First-principles data

Q: What does DFT (PBEsol) give for NiCu6Al7 (P2/m)?
A: The lowest optical phonon at the zone centre (negative if imaginary) is 54.08 cm⁻¹.

Task: estimate the rev-vdW-DF2 result for NbMo3SSe7 (Pm).
Answer: density of states within about 0.4 eV of the Fermi level 0.380 states/eV per atom

Q: What does r2SCAN meta-GGA give for Be2ZnSSe2 (Cmc21)?
A: The mean electron effective mass is 0.44 m_e.

Q: What does Stillinger-Weber (force field) give for Cd2ZnS2Te (P3m1)?
A: The bulk modulus is 68 GPa.

Task: estimate the HSE06 hybrid DFT result for CsO3I (R3m).
Answer: calculated band gap 4.3 eV
Experimentally, it has a band gap of 4.2 eV (powder).

Q: What does DFT (PBEsol) give for Ti3CoS6 (R3) (R3 ordering, 55% unlike pairs)?
A: The largest spin moment on one atom is 1.350 μB and the energy relative to the R-3 order is 120.7 meV/atom.

Task: estimate the r2SCAN meta-GGA result for Au3AsSe4 (P-43m).
Answer: formation energy 0.1 eV/atom

Task: estimate the HSE06 hybrid DFT result for ordered CaIn0.5Ga0.5N (P4mm) (remark: doubtful: it includes the strain energy of another functional's geometry).
Answer: formation energy -0.6 eV/atom